When Cd0.5Zn0.5S0.5Se0.5 (wurtzite, P63mc) is measured, the band gap is 2.45 eV (film, 300 K, optical transmission). Within GW (G₀W₀@PBE), orthorhombic CdSSeZn (space group No. 25) (+1.6% (001) biaxial strain) is found to have a calculated band gap of 1.62 eV.
S (space group P3221) was studied in PBEsol+D3, where its mean electron mass equals 0.46 electron masses.
monoclinic GaIn3N6Sc2 (space group No. 8) (-1% (100) biaxial strain) was studied in DFT (PBEsol), where its longest distance from In to its first shell of neighbours equals 2.444 Å and its strain normal to the (100) plane equals 0.892 %.
rhombohedral C4Fe3Ru (space group No. 146) was studied in DFT-LDA (remark: doubtful: the gap is so narrow that the bands may be inverted), where its hole mass (harmonic mean over directions) equals 1.500 m_e.
cubic BaTiO3 (space group Pm-3m) (+1.5% shear strain between [110] and [001]) was studied in PET-OMAD-S (machine-learned potential), where its lowest optical phonon at the zone centre (negative if imaginary) equals -195.3 cm⁻¹.
hexagonal ordered W0.5Mo0.5Rh3 (space group No. 187) was studied in MACE-MPA-0 (machine-learned potential) (remark: without LO-TO splitting), where its top optical phonon equals 227 cm⁻¹.
monoclinic Al2Bi5LaO12 (space group No. 8) was studied in HSE06@PBE, where its calculated smallest direct gap equals 3.901 eV.
Within DFT (PBEsol), rhombohedral AlCOSc (space group No. 166) is found to have a calculated smallest direct gap of 1.237 eV.